First-principles data

Fe2O3 in R-3c, (0001) surface, 4.4 Å film; PBEsol (remark: doubtful); density of states within about 0.2 eV of the Fermi energy: 0.822 states/eV per atom; degree of spin polarisation around EF: 26.37 %; max. atomic spin moment ms: 2.404 Bohr magnetons
AgAuSSe (112̄0) surface in R3m, t_film = 6.0 Å; PBEsol (remark: doubtful); density of states within about 0.2 eV of the Fermi energy: 0.371 states/eV per atom
NaYBi in I4/mmm; PBE; density of states within about 0.2 eV of the Fermi energy: 0.621 states/eV per atom
MoReS₄ in Cm; LDA (VWN); density of states within about 0.2 eV of the Fermi energy: 0.437 states/eV per atom
NiPt in R-3m; PBE; density of states within about 0.2 eV of the Fermi energy: 1.421 states/eV per atom; mean magnitude of the group velocity on the Fermi surface: 3.413 10⁵ m/s; degree of spin polarisation around EF: -63.82 %; max. atomic spin moment ms: 0.792 Bohr magnetons; vs measured: Ni0.5Pt0.5 (alloy, Fm-3m): ordered moment 0.28 μB (for Ni, magnetic diffuse neutron scattering)
CaGa₂Sb₂ in R3̄m; PBE; density of states within about 0.2 eV of the Fermi energy: 0.072 states/eV per atom
W2MoSi6 in C2/m, (100) surface, 17.6 Å film; PBE; density of states within about 0.2 eV of the Fermi energy: 0.242 states/eV per atom
Ti₂GaSeS₂ (100) surface in C2, t_film = 3.5 Å; PBE; density of states within about 0.2 eV of the Fermi energy: 0.716 states/eV per atom
RuNiGe₂ (100) surface in P2₁, t_film = 4.7 Å; PBE; density of states within about 0.2 eV of the Fermi energy: 0.505 states/eV per atom
D023 titanium trialuminide in I4/mmm; PBE; density of states within about 0.2 eV of the Fermi energy: 0.351 states/eV per atom
TiMoSi4 in F222, (110) surface, 6.1 Å film; PW91; density of states within about 0.2 eV of the Fermi energy: 0.607 states/eV per atom
Nb₂CP MAX phase (112̄0) surface, t_film = 8.2 Å; LDA; density of states within about 0.2 eV of the Fermi energy: 0.648 states/eV per atom
AgSe (110) surface in F4̄3m, t_film = 8.4 Å; PBE; density of states within about 0.2 eV of the Fermi energy: 0.916 states/eV per atom
lanthanum nickel dicarbide, slab cut parallel to the (010) plane, slab thickness of about 9 Å, surface indexed in the ordered cell; r2SCAN; density of states within about 0.2 eV of the Fermi energy: 0.457 states/eV per atom
C49 titanium disilicide (100) surface, t_film = 5.3 Å; RPBE; density of states within about 0.2 eV of the Fermi energy: 0.921 states/eV per atom
YTi₂Ga₄ (101) surface in I4/mmm, t_film = 4.2 Å; r2SCAN; density of states within about 0.2 eV of the Fermi energy: 1.438 states/eV per atom
AgCu₂Sn (001) surface in Cmcm, t_film = 8.8 Å; BLYP; density of states within about 0.2 eV of the Fermi energy: 0.284 states/eV per atom
ordered Hf₀.₆Zr₀.₄N (010) surface in Immm, t_film = 9.0 Å; LDA; density of states within about 0.2 eV of the Fermi energy: 0.417 states/eV per atom
Sc2Pt3Si2, (010) film, about 9 Å thick, with Zr for the outermost Sc; PBE; density of states within about 0.2 eV of the Fermi energy: 0.355 states/eV per atom
Hf₃C₂N (100) surface in C2/m, t_film = 13.7 Å; PBEsol; density of states within about 0.2 eV of the Fermi energy: 0.230 states/eV per atom
PtPdSi₂ (100) surface in Pmn2₁, t_film = 5.3 Å; PBE; density of states within about 0.2 eV of the Fermi energy: 0.413 states/eV per atom
ordered W₀.₅Mo₀.₅ (001) surface in Pmmm, t_film = 4.4 Å; PBE; density of states within about 0.2 eV of the Fermi energy: 0.994 states/eV per atom
potarite (PdHg) in P4/mmm, (110) facet, t_film = 12.7 Å; PBEsol; density of states within about 0.2 eV of the Fermi energy: 0.287 states/eV per atom
ScAg₂ (001) surface in I4/mmm, t_film = 9.0 Å; optB88-vdW; density of states within about 0.2 eV of the Fermi energy: 0.957 states/eV per atom